1. hexagonal-diamond germanium, +1% strain applied along the [1-100] axis: optB88-vdW volume 24 Å³ per atom [experimental value: unstrained Ge (Fd-3m): volume = 22.64 Å³/atom (298 K, diffraction)]
2. rhombohedral Ta4Ti in R-3m, #166: LDA volume 17 Å³ per atom
3. La2ZnPtO6 in R-3: PBEsol+U volume 12 Å³ per atom
4. BaCaF4 in I41/amd: r²SCAN+rVV10+SOC volume 16 Å³ per atom
5. rhombohedral ScGeSbTe4 in R3m, #160, biaxial ε∥ = +3%, (0001) plane: LDA volume 29 Å³ per atom
6. trigonal Ni2LuMgP2 in P-3m1, #164: PBEsol volume 15 Å³ per atom
7. Co2SbAsS2 in P21: rev-vdW-DF2 volume 15 Å³ per atom
8. MoRh2Zn in P4/mmm: PBEsol volume 14 Å³ per atom